Calculated properties

Li6VBr7Cl (I4mm); PET-OMat-S (machine-learned potential); incompressibility 23 GPa
BaSrZrTiO6 (Pmm2); GGA-PBEsol; incompressibility 147 GPa
rocksalt tin telluride; GGA-PBEsol; incompressibility 48 GPa [expt.: bulk modulus 44.7 GPa (cubic, single crystal, 150 K, from single-crystal elastic constants)]
WMoN2 (P3m1); SevenNet-0 (machine-learned potential); incompressibility 283 GPa
AlGaSb2 (P-4m2); PET-OMAD-S (machine-learned potential); incompressibility 48 GPa
TaCo2Ag (P4/mmm); GGA-PBE; incompressibility 205 GPa
Ba4Se3S5 (P1); MACE-MPA-0+D3(BJ) (machine-learned potential); incompressibility 37 GPa
WMoSe3S (P3m1); r2SCAN+D3(BJ); incompressibility 55 GPa
Si3Ge2Sn (P3m1); SevenNet-0 (machine-learned potential); incompressibility 62 GPa
Hg3Zn5Se8 (Pm); MACE-MPA-0 (machine-learned potential); incompressibility 49 GPa
Co3Ag (Pmmn); PET-OMat-S (machine-learned potential); incompressibility 147 GPa
K3Na (Fm-3m); GGA-PBEsol; incompressibility 4 GPa
zincblende germanium carbide (F-43m); r²SCAN; incompressibility 195 GPa
sodium phosphide (Immm); GGA-PBEsol; incompressibility 29 GPa [expt.: Na3P (hexagonal Na3As-type, P63/mmc): bulk modulus 26.5 GPa (powder, 300 K, XRD pressure-volume data)]
ZrCuSn2 (P4/nmm); PET-OMat-S (machine-learned potential); incompressibility 92 GPa
Ca4I5Br3 (Cm); PET-OMat-S (machine-learned potential); incompressibility 10 GPa
Ga3PAsSb (Imm2); MACE-MPA-0 (machine-learned potential); incompressibility 60 GPa
CaRh2O4 (Fd-3m); GGA-PBE; incompressibility 158 GPa
Mg2Si (Fm-3m); PET-MAD-S 1.6 (machine-learned potential); incompressibility 61 GPa [expt.: bulk modulus 55 GPa]
Ag2PdSn (P2_1/m); SevenNet-l3i5 (machine-learned potential); incompressibility 89 GPa
Cd3HgSeTe3 (Cm); PET-OMat-S+D3(BJ) (machine-learned potential); incompressibility 41 GPa
In2Ga4N3As3 (P3m1); MACE-MPA-0 (machine-learned potential); incompressibility 80 GPa
Ni3Fe4Pd2Co3 (P321); EAM (force field); incompressibility 151 GPa
La3Pt3InGa2 (Amm2); PET-MAD-S 1.6 (machine-learned potential); incompressibility 80 GPa
Pb2SnSe2Te (I4/mmm); DFT-LDA; incompressibility 55 GPa
Cs12O2Br5Cl3 (R32); GGA-PBEsol; incompressibility 11 GPa
Ge3Si7C2 (Cm); GFN1-xTB (tight binding); incompressibility 101 GPa
WMo2Si6 (Immm); MACE-MPA-0 (machine-learned potential); incompressibility 268 GPa
Li2CdSiGe2 (R3m); PET-OMat-S (machine-learned potential); incompressibility 46 GPa
VCr5Si2 (P-4m2); SevenNet-0 (machine-learned potential); incompressibility 217 GPa
SrCoO2 (P3_121); PET-OMat-S (machine-learned potential); incompressibility 89 GPa
L12-ordered AgAu3; GGA-PBE; incompressibility 128 GPa